Simulation summary

Ca$_{2}$HfSnO$_{6}$ in Amm2, No. 38; SevenNet-0 (machine-learned potential); volume 13.9 Å³/atom
Ge$_{5}$S$_{2}$Se$_{3}$ in Immm, No. 71; DFT (r2SCAN); volume 21.0 Å³/atom
LiSrGaP$_{2}$ in I$\bar{4}$m2, No. 119, -2% strain applied along the [110] axis; SevenNet-l3i5 (machine-learned potential); volume 20.0 Å³/atom
Ba$_{3}$Ni$_{4}$Sn$_{8}$ in C2/m, No. 12; DFT-PBE; volume 25.1 Å³/atom
Pb$_{2}$GeSi$_{5}$ in Cm, No. 8, -1% strain applied along the [010] axis; DFT-PBEsol; volume 24.2 Å³/atom
Au in Im-3m; CHGNet 0.3.0 (machine-learned potential); volume 18.2 Å³/atom [experimental value: Au (Fm-3m): volume = 16.96 Å³/atom (diffraction)]
Al$_{2}$SeS in P$\bar{6}$m2, No. 187; DFT (LDA); volume 22.4 Å³/atom
TaGe2 in P6222, +1% uniaxial strain along [0001]; DFT-PBE; volume 16.6 Å³/atom [experimental value: unstrained TaGe2 (P6222): volume = 15.79 Å³/atom (diffraction)]
Pt$_{8}$Ge$_{3}$Si$_{5}$ in Pm, No. 6; DFT-PBE; volume 16.0 Å³/atom
TaNi$_{2}$ in I4/mmm, No. 139, +1.5% equibiaxial strain in (100); DFT-PBE; volume 13.4 Å³/atom [experimental value: unstrained TaNi2 (I4/mmm): volume = 13.11 Å³/atom (diffraction)]
wurtzite cadmium telluride in P6$_{3}$mc, No. 186; DFT-PBE; volume 36.5 Å³/atom [experimental value: CdTe (F-43m): volume = 34.01 Å³/atom (diffraction)]
TiZr$_{2}$TaSi$_{4}$ in Pmm2, No. 25; DFT-PBE; volume 16.7 Å³/atom
In$_{2}$SbAs in P$\bar{4}$m2, No. 115; DFT (r2SCAN); volume 31.8 Å³/atom
Al$_{2}$PAs in R3m, No. 160, +1.5% equibiaxial strain in (0001); DFT (LDA); volume 21.6 Å³/atom
Mn$_{2}$AuZn in P4/mmm, No. 123; SevenNet-l3i5 (machine-learned potential) (remark: doubtful: it relaxed to a cell whose proportions differ from the given one's by over 8%); volume 15.7 Å³/atom
AgBiO$_{2}$ in P6$_{3}$/mmc, No. 194; DFT-PBE; volume 18.9 Å³/atom